DFT results

- FeV2 [P-3m1], at 5 GPa: DFT (PBEsol) mean atomic volume 11.5 Å3/atom
- GaZnCoCu [F-43m]: HSE06 hybrid DFT mean atomic volume 13.1 Å3/atom
- Cd3PFI2 [Pm]: MS-PBEl mean atomic volume 34.1 Å3/atom
- MgLa4Ga [P4/mmm]: BEEF-vdW mean atomic volume 32.0 Å3/atom
- Pt2Si [I4/mmm]: r2SCAN+SOC mean atomic volume 15.4 Å3/atom; vs experiment: volume 15.49 Å³/atom (diffraction)
- H2SeCl [P1]: optB86b-vdW mean atomic volume 19.0 Å3/atom
- elpasolite InNaCs2Br6: r2SCAN meta-GGA mean atomic volume 34.9 Å3/atom
- Lu4Ca3O9 [R32]: DFT (PBEsol) mean atomic volume 14.2 Å3/atom
- CoTeI [Pmmn]: r2SCAN+rVV10 mean atomic volume 26.3 Å3/atom
- Ru4Ca2Sr2SiGe3 [I4mm]: r2SCAN meta-GGA mean atomic volume 21.8 Å3/atom
- SnPb4Se2Te3 [R3m]: GFN1-xTB (tight binding) mean atomic volume 27.5 Å3/atom
- L12 TiIr3 [Pm-3m], +1% biaxial strain in the (111) plane: MACE-MPA-0 (machine-learned potential) mean atomic volume 14.8 Å3/atom; vs experiment: unstrained TiIr3 (Pm-3m): volume 14.21 Å³/atom (diffraction)
- SnCdPAs [R3m]: r2SCAN+D3(BJ)-ATM mean atomic volume 26.8 Å3/atom
- Al3NPAs [P3m1], -1% [1-100] uniaxial strain: r2SCAN meta-GGA mean atomic volume 17.5 Å3/atom
- cadmium thioindate [I4/m]: DFT (PBEsol) mean atomic volume 25.1 Å3/atom; vs experiment: CdIn2S4 (Fd-3m): volume 22.48 Å³/atom (diffraction)
- CuNi3Si2 [P6/mmm]: MACE-MPA-0 (machine-learned potential) mean atomic volume 13.2 Å3/atom
- ε-FeSi-type nickel monosilicide: MS1 mean atomic volume 11.1 Å3/atom; vs experiment: NiSi (Pnma): volume 12.09 Å³/atom (diffraction)
- SnPbGe2Si8 [P1], -1.2% biaxial strain in the (010) plane: HSE06 hybrid DFT mean atomic volume 22.5 Å3/atom
- WMoSc2Mg2O8 [C2/m]: HSE06 hybrid DFT (remark: not the ground state; doubtful: the cells may be in different spin or electronic states, so their differences needn't come from the stated change) mean atomic volume 11.7 Å3/atom
- layered lithium cobaltate, +2.4% [1-100] uniaxial strain: PET-MAD-S 1.6+D3(BJ) (machine-learned potential) mean atomic volume 8.0 Å3/atom; vs experiment: unstrained LiCoO2 (R-3m): volume 8.06 Å³/atom (diffraction)
- rock-salt CaO [Fm-3m]: PBEsol+D3(BJ) mean atomic volume 13.2 Å3/atom; vs experiment: volume 13.92 Å³/atom (298 K, diffraction)
- mercuric molybdate [C2/c], +0.8% [100] uniaxial strain: WC mean atomic volume 13.2 Å3/atom; vs experiment: unstrained HgMoO4 (C2/c): volume 13.58 Å³/atom (diffraction)
- VFeSb [P63/mmc], -3% uniaxial strain along [1-100]: SevenNet-0 (machine-learned potential) (remark: doubtful: the cells may differ in a second way, such as a distortion that only some of them made, so their differences needn't come from the stated change) mean atomic volume 15.5 Å3/atom
- Sn2Pb3S5 [Immm]: PET-MAD-S 1.6 (machine-learned potential) mean atomic volume 26.0 Å3/atom
- Cd3BeS3Te [R3m]: r2SCAN+rVV10 mean atomic volume 24.0 Å3/atom
- In2Al3N5 [R3m]: r2SCAN meta-GGA mean atomic volume 12.4 Å3/atom
- SnFeMn2 [P4/mmm]: vdW-DF-cx mean atomic volume 13.4 Å3/atom
- Rb6Te2SeS [P3]: HSE06 hybrid DFT mean atomic volume 42.0 Å3/atom
- W2MoS6 [Cm], +2.4% biaxial strain in the (001) plane: GFN1-xTB (tight binding) (remark: doubtful: it relaxed to a cell whose proportions differ from the given one's by over 8%) mean atomic volume 17.8 Å3/atom
- Pt2RbKCs2C4 [Cm], ε_biax = -3% in the (010) plane: HSE06 hybrid DFT mean atomic volume 26.7 Å3/atom
- Ba2ZnSeO6 [Fm-3m]: B1WC mean atomic volume 12.3 Å3/atom
- Hf5Cd [P4/mmm], +2% uniaxial strain along [100]: r2SCAN+SOC mean atomic volume 22.1 Å3/atom